Q: What does PBEsol give for Ir$_{2}$Mg$_{3}$H$_{4}$ [Cmmm]?
A: The volume is 11 Å³/atom.

Task: estimate the r2SCAN result for MoNa$_{3}$N$_{3}$ [Cc].
Answer: volume 15 Å³/atom

Q: What does r²SCAN+rVV10 give for FrLiN$_{6}$ [I$\bar{4}$2d]?
A: The volume is 19 Å³/atom.

As measured, SnCaSiO5 (C2/c) has a volume of 12.17 Å³/atom (diffraction).
Task: estimate the r²SCAN+rVV10 result for malayaite (SnCaSiO$_{5}$).
Answer: volume 12 Å³/atom

Q: What does r2SCAN give for AlAu$_{2}$Th$_{2}$ [P4/mbm]?
A: The volume is 24 Å³/atom.

Task: estimate the r²SCAN+rVV10 result for CaBaCl$_{8}$ [P2/m].
Answer: volume 29 Å³/atom

Task: estimate the r²SCAN+rVV10 result for NbSe$_{2}$S$_{2}$ [P$\bar{1}$].
Answer: volume 23 Å³/atom

Task: estimate the rev-vdW-DF2 result for MoNbTa$_{2}$As$_{4}$ [Pmm2].
Answer: volume 17 Å³/atom

Task: estimate the rev-vdW-DF2 result for Sn$_{2}$SeS [Pmc2$_{1}$].
Answer: volume 26 Å³/atom

Task: estimate the r2SCAN result for Li$_{3}$IBr$_{2}$ [Cmc2$_{1}$].
Answer: volume 28 Å³/atom

Task: estimate the r²SCAN+rVV10 result for GaIn$_{2}$Ni$_{3}$ [P6/mmm].
Answer: volume 16 Å³/atom

Task: estimate the rev-vdW-DF2 result for HfTe [P$\bar{6}$m2].
Answer: volume 23 Å³/atom

Q: What does rev-vdW-DF2 give for TlGeF$_{3}$ [Cm]?
A: The volume is 20 Å³/atom.

Q: What does r²SCAN+D4 give for Ti$_{4}$Cd$_{3}$S$_{8}$Cl$_{6}$ [C2/m]?
A: The volume is 22 Å³/atom.

Task: estimate the r²SCAN+rVV10 result for Hg2NbCl7 [I-4m2].
Answer: volume 26 Å³/atom

Q: What does r2SCAN give for Th$_{2}$Ac [P$\bar{3}$m1]?
A: The volume is 36 Å³/atom.

Q: What does r²SCAN+rVV10 give for Zr$_{2}$PTe$_{2}$ [P$\bar{3}$m1]?
A: The volume is 26 Å³/atom.

Q: What does r2SCAN give for Sc$_{2}$FeTe$_{2}$ [I$\bar{4}$2d]?
A: The volume is 22 Å³/atom.

Q: What does r2SCAN give for IrP$_{2}$ (iridium diphosphide) [Pa$\bar{3}$]?
A: The volume is 15 Å³/atom.

Task: estimate the r2SCAN result for MgRbSF [P3m1].
Answer: volume 23 Å³/atom

Q: What does r2SCAN give for FrB$_{3}$O$_{5}$ [P2$_{1}$2$_{1}$2$_{1}$]?
A: The volume is 14 Å³/atom.

Task: estimate the r²SCAN+rVV10 result for CuBr$_{2}$Cl$_{5}$ [P2/c].
Answer: volume 26 Å³/atom

Task: estimate the r2SCAN result for Pd$_{3}$Na$_{8}$As [R$\bar{3}$m] (non-spin-polarized).
Answer: volume 24 Å³/atom

Q: What does r²SCAN+rVV10 give for PbGa2S4 [I4]?
A: The volume is 23 Å³/atom.